Simulation summary

Crystal & Symmetry & System & Functional & Calculated band gap [eV] & experiment \\
\hline
In$_2$GaAlSbAs$_3$ & P1 & - & HSE06 & 0.90 & - \\
NbSe$_2$Cl$_2$ & C2/m & - & OFR2 & 0.88 & - \\
La4Al3Ga & Cm & - & PBEsol & 0.00 & - \\
Sr$_2$SeS$_2$ & C2/m & in the Ba$_2$SeS$_2$ lattice & PBEsol & 1.18 & - \\
AgHgPS$_4$ & Pc & - & r2SCAN+SOC & 1.85 & band gap 2.63 eV (optical band gap) \\
zinc-blende InP & F-43m & - & HSE06 & 1.38 & band gap 1.34 eV (298 K) \\
GaAl$_3$N$_3$As & R3m & - & PBEsol & 0.00 & - \\
Be3ZnS2Se2 & R3m & - & TM & 1.71 & - \\
Ga$_4$Al$_3$PAs$_6$ & R3m & [0001] axis strained uniaxially by +1.5% & optB86b-vdW & 0.76 & - \\
Cs$_2$K$_2$SSe & R3m & - & AK13 & 5.60 & - \\
ZnAlBiTe & Cm & - & HSE06 & 0.96 & - \\
Ti$_4$VPd$_3$ & P4/mmm & - & HSE06 & 0.00 & - \\